First-principles data

r2SCAN meta-GGA gives Rb2CaCdF6 (space group Pmc21) a magnetic moment per atom of 0.00 Bohr magnetons per atom.
r2SCAN meta-GGA gives SnCd3SF6 (space group P1) a magnetic moment per atom of 0.00 Bohr magnetons per atom.
r2SCAN+U predicts that VNi4Mg13O18 (space group P4/nmm) (remark: the magnetic order is undecided) has a magnetic moment per atom of 0.00 Bohr magnetons per atom.
r2SCAN+rVV10 predicts that GaCl3 (space group P-31m) has a magnetic moment per atom of 0.00 Bohr magnetons per atom.
r2SCAN meta-GGA gives Pd12RuFe3 (space group P4/mmm) a magnetic moment per atom of 1.06 Bohr magnetons per atom.
HSE06 hybrid DFT gives TaNiBiSrO6 (space group R3) a magnetic moment per atom of 0.00 Bohr magnetons per atom.
r2SCAN meta-GGA predicts that CaCoSi (space group Pnma) has a magnetic moment per atom of 0.00 Bohr magnetons per atom.
r2SCAN+rVV10 gives Al2Cd2Te5 (space group C2) a magnetic moment per atom of 0.00 Bohr magnetons per atom.
r2SCAN meta-GGA predicts that Sb2O3 (space group Fd-3m) has a magnetic moment per atom of 0.00 Bohr magnetons per atom.
r2SCAN+D4 gives La6GaTe5 (space group P-3m1) (remark: the magnetic order is undecided) a magnetic moment per atom of 0.00 Bohr magnetons per atom.
r2SCAN meta-GGA gives Fe2Tl2O7 (space group Fd-3m) a magnetic moment per atom of 0.00 Bohr magnetons per atom.
r2SCAN+rVV10 gives GaCl2 (space group Pnna) a magnetic moment per atom of 0.00 Bohr magnetons per atom.
DFT-LDA gives AlGa4BeIr6 (space group P4mm) a magnetic moment per atom of 0.00 Bohr magnetons per atom.
As measured, FeB (Pnma) has a net moment of 0.55 μB/atom (from magnetic isotherms, on a polycrystal). r2SCAN meta-GGA gives beta-FeB (space group Pnma) a magnetic moment per atom of 0.00 Bohr magnetons per atom.
r2SCAN meta-GGA predicts that Zr2ScN3 (space group P6_3mc) has a magnetic moment per atom of 0.00 Bohr magnetons per atom.
r2SCAN+rVV10 predicts that SnCuPdLi (space group F-43m) has a magnetic moment per atom of 0.00 Bohr magnetons per atom.